Computed values

Task: estimate the r2SCAN, at 300 K with vibrations result for AlRhO3 (#12).
Answer: volume at 300 K with vibrations by r2SCAN 10.64 Å³ per atom

Task: estimate the r2SCAN, at 300 K with vibrations result for La6Mg23Si (#225).
Answer: volume at 300 K with vibrations by r2SCAN 26.71 Å³ per atom

Experimentally, CrB2 (P6/mmm) has a volume of 7.82 Å³/atom (diffraction).
Task: estimate the r2SCAN, at 300 K with vibrations result for AlB2-type CrB2.
Answer: volume at 300 K with vibrations by r2SCAN 7.93 Å³ per atom

Experimentally, ScCo (Pm-3m) has a volume of 15.55 Å³/atom (diffraction).
Task: estimate the r2SCAN, at 300 K with vibrations result for ScCo (Pm-3m).
Answer: volume at 300 K with vibrations by r2SCAN 15.63 Å³ per atom

Task: estimate the r2SCAN, at 300 K with vibrations result for CrTiN2 (#166).
Answer: volume at 300 K with vibrations by r2SCAN 9.27 Å³ per atom

Task: estimate the r2SCAN, at 300 K with vibrations result for Pt2TiO6 (P42/mnm).
Answer: volume at 300 K with vibrations by r2SCAN 10.83 Å³ per atom

Measurements on NaF (Fm-3m) find a volume of 12.49 Å³/atom (341 K, diffraction).
Q: What does r2SCAN, at 300 K with vibrations give for rock-salt NaF (Fm-3m)?
A: The volume at 300 K with vibrations by r2SCAN is 12.53 Å³ per atom.

Q: What does r2SCAN, at 300 K with vibrations give for Sc3Ni2Os4 (#12)?
A: The volume at 300 K with vibrations by r2SCAN is 15.65 Å³ per atom.

Q: What does r2SCAN, at 300 K with vibrations give for Sr6Mg23Zn (#225)?
A: The volume at 300 K with vibrations by r2SCAN is 28.39 Å³ per atom.

Task: estimate the r2SCAN, at 300 K with vibrations result for Cu2MgHfO4 (#10).
Answer: volume at 300 K with vibrations by r2SCAN 12.57 Å³ per atom

Q: What does r2SCAN, at 300 K with vibrations give for Sr4Dy2NiAl2O11 (#12)?
A: The volume at 300 K with vibrations by r2SCAN is 12.67 Å³ per atom.

Task: estimate the r2SCAN, at 300 K with vibrations result for YCoC (#47).
Answer: volume at 300 K with vibrations by r2SCAN 15.42 Å³ per atom

Task: estimate the r2SCAN, at 300 K with vibrations result for Hf2NbAl (#63).
Answer: volume at 300 K with vibrations by r2SCAN 19.44 Å³ per atom

Q: What does r2SCAN, at 300 K with vibrations give for ZnCo2O4 (P4122)?
A: The volume at 300 K with vibrations by r2SCAN is 9.87 Å³ per atom.

Q: What does r2SCAN, at 300 K with vibrations give for BeGeN2 (#33)?
A: The volume at 300 K with vibrations by r2SCAN is 9.29 Å³ per atom.

Experiment gives GeO2 (P42/mnm) a volume of 9.20 Å³/atom (diffraction).
Task: estimate the r2SCAN, at 300 K with vibrations result for rutile GeO2 (P42/mnm).
Answer: volume at 300 K with vibrations by r2SCAN 9.40 Å³ per atom